First-principles data

[r²SCAN+SOC] Nb3In (P4/mmm): volume per atom = 18.8 Å^3/atom; vs expt.: Nb3In (Pm-3n): volume 18.64 Å³/atom (diffraction)
[TM] Ti2MoRu (P4/mmm): DOS within ~0.2 eV of E_F = 0.810 states/eV per atom, mean Fermi velocity ⟨v_F⟩ = 4.779 10⁵ m/s
[HSE06] Zr3Ga5 (Pmmm): lowest zone-center optical phonon frequency (negative if imaginary) = 92.76 cm^-1
[r²SCAN] In2Al2P3As (No. 115): lowest zone-center optical phonon frequency (negative if imaginary) = 53.98 cm^-1
[PBEsol+SOC] TaMoRh6 (No. 187): DOS within ~0.2 eV of E_F = 0.722 states/eV per atom
[LDA] PbHgSeTe (Cm) (remark: doubtful: it includes the strain energy of another functional's geometry): ΔE_f = -0.22 eV per atom
[r²SCAN] MgCd2Zn2Te5 (No. 44): ΔE_f = -0.65 eV per atom
[TASK] GeSe (Cmcm): DOS within ~0.2 eV of E_F = 0.043 states/eV per atom